[r²SCAN+rVV10] beta-mercurous molybdate: theoretical minimum direct band gap = 2.096 eV
[GGA-PBEsol] hcp tin in P6₃/mmc (remark: doubtful: the differences between the cells may be largely numerical noise or rounding): incompressibility = 57 GPa; vs measured: Sn (I41/amd): bulk modulus = 54.2 GPa (isothermal)
[revPBE] hexagonal lanthanum oxide, +3% biaxial (0001) strain at constant perpendicular cell length (remark: without LO-TO splitting): top zone-centre optical mode = 405 1/cm; vs measured: unstrained La2O3 (P-3m1): highest zone-centre phonon = 408 cm⁻¹ (single crystal, Raman spectroscopy)
[GGA-PBE] TiNi in P4/mmm: lowest ω_opt(Γ) (< 0 if imaginary) = 200.7 1/cm
[GGA-PBEsol] CsRbZrF6 in P-3m1, P-3m1 order with 0% unlike pairs: energy relative to the ordered P3m1 structure = -2.418 meV atom⁻¹
[SevenNet-l3i5 (machine-learned potential)] Bi2Te in P-3m1, +1.5% biaxial strain in the (0001) plane: V/N = 36.3 Å³ per atom
[GGA-PBEsol] HfSnSe₄, sheet, isotropic in-plane strain of +0.5%: work function Φ = 5.83 eV
[AM05] ordered Cd₀.₅Zn₀.₅S in R3m, -3% biaxial (0001) strain at constant perpendicular cell length: E(ε) − E(0) = 19.71 meV atom⁻¹, mean biaxial stress (tension positive) = -4.923 GPa
[GGA-PBEsol] Cu₆SbAsSe₈ in Amm2, ε_biax = -0.75% in the (001) plane: electronic density of states near the Fermi level (within about 0.4 eV) = 0.386 states/eV per atom, E(ε) − E(0) = 0.535 meV atom⁻¹, mean biaxial stress (tension positive) = -0.521 GPa
[MACE-MPA-0 (machine-learned potential)] Ba₂O₃ in I4₁md: formation energy per atom = -2.19 eV per atom
[GGA-PBE] MoCo₂Al in P4/mmm, keeping the TiCo₂Al lattice: net magnetic moment μ = 0.72 μB/atom
[GFN1-xTB (tight binding)] Co2Si in P63/mmc, at 8 GPa: V/N = 10.6 Å³ per atom; vs measured: Co2Si (Pnma) at ambient pressure: volume = 10.89 Å³/atom (diffraction)
[HSE06@PBE] ordered Ba₀.₅Sr₀.₅ZrO₃ in Amm2, +4.5% shear deformation between [010] and [001]: theoretical electronic band gap = 5.30 eV
[MACE-MPA-0 (machine-learned potential)] Ti4C3 in R3m, -1% uniaxial strain along [0001]: V/N = 11.7 Å³ per atom
[PET-OMat-S (machine-learned potential)] IrCo in Pm, -2% biaxial strain in the (010) plane: V/N = 12.5 Å³ per atom
[r2SCAN meta-GGA] KSrZrNbO₆ in P4/nmm, ε_biax = +2.25% in the (001) plane (remark: doubtful): conduction-band effective mass = 0.48 mₑ